Q: What does DFT (PBE) give for Ca3GeN [No. 221]?
A: The volume is 22 Å³/atom.
Experiment gives it a volume of 21.53 Å³/atom (diffraction).

Q: What does DFT (PBE) give for PbSnS2 [P4/mmm]?
A: The volume is 26 Å³/atom.

Q: What does r2SCAN meta-GGA give for FeLaO5Si [No. 15]?
A: The volume is 12 Å³/atom.

Task: estimate the r2SCAN meta-GGA result for BaH3Na [No. 74].
Answer: shear modulus 12.5 GPa and Young's modulus 32 GPa

Q: What does DFT (PBE) give for AgO (silver(I,III) oxide) [No. 141]?
A: The volume is 13 Å³/atom.
As measured, AgO (C2/c) has a volume of 13.31 Å³/atom (diffraction).

Task: estimate the r2SCAN meta-GGA result for EuB2O4 [Aea2].
Answer: calculated least direct gap 0.35 eV

Task: estimate the r2SCAN meta-GGA result for FeGa10La2 [No. 139].
Answer: net magnetic moment 0.0 μB/atom

Q: What does r2SCAN meta-GGA give for wurtzite-stannite Cu2GeMnS4?
A: The largest atomic moment is 4.15 μB, the magnetisation is 0.00 T and the lead of parallel spins over the best other order is -7 meV per magnetic atom.
In experiments on Cu2GeMnS4 (Pmn21), the ordered moment is 4.3 μB (for Mn, neutron diffraction).